Computed values

MoMnB₂ [#109] was studied in WC, where its magnetic moment equals 0.4 μ_B/atom.
H₁₂CuPbN₂O₆ [#2] was studied in HSE, where its magnetic moment equals 0.0 μ_B/atom.
Within PBE+U, Mn₆MoO₁₂ [#148] is found to have a magnetic moment of 1.3 μ_B/atom.
L12 Pt₃Fe [#221] was studied in revPBE, where its magnetic moment equals 1.1 μ_B/atom. Experimentally, Fe0.25Pt0.75 (alloy, Fm-3m) has a saturation moment per atom of 0.94 μB (4.2 K, magnetization).
Within GGA-PBE, post-perovskite CaIrO₃ (at a pressure of 8 GPa) (remark: doubtful) is found to have a magnetic moment of 0.1 μ_B/atom. As measured, CaIrO3 (Cmcm) at ambient pressure has a saturation moment per atom of 0.008 μB (polycrystal, 5 K, SQUID magnetometry).
VSnS₂Se₂ [#156] (-1.6% equibiaxial strain in (0001)) was studied in LDA, where its magnetic moment equals 0.2 μ_B/atom.
Within PBE+U, Gd₂AlGe₂ [#15] is found to have a magnetic moment of 3.0 μ_B/atom.
CrFeCl4 [Cm] was studied in r2SCAN+rVV10, where its magnetic moment equals 1.3 μ_B/atom.
Within GGA-PBEsol, spinel CdCr2O4 [Fd-3m] is found to have a magnetic moment of 0.9 μ_B/atom.
K2FeCoSe4 [C2] (+2.4% biaxial strain in the (001) plane) was studied in GGA-PBEsol, where its magnetic moment equals 0.1 μ_B/atom.
An ultrathin sheet of MnFeP₂O₆ was studied in r²SCAN, where its magnetic moment equals 0.9 μ_B/atom.
Within HSE, HfNbTi₂O₈ [#65] is found to have a magnetic moment of 0.1 μ_B/atom.
Within LDA (VWN), a sheet of VSe2 (on the lattice of VS2) is found to have a magnetic moment of 0.2 μ_B/atom.
Mn₃RuGe₄ [#146] (at a pressure of 4 GPa) was studied in optB86b-vdW, where its magnetic moment equals 0.8 μ_B/atom.
HfV₂O₆ [#21] was studied in GGA-PBE, where its magnetic moment equals 0.2 μ_B/atom.
Within optB88-vdW, cubic perovskite SrCoO₃ [#221] (-1.6% equibiaxial strain in (001)) is found to have a magnetic moment of 0.5 μ_B/atom. As measured, unstrained SrCoO3 (cubic perovskite, Pm-3m) has a saturation moment per atom of 0.5 μB.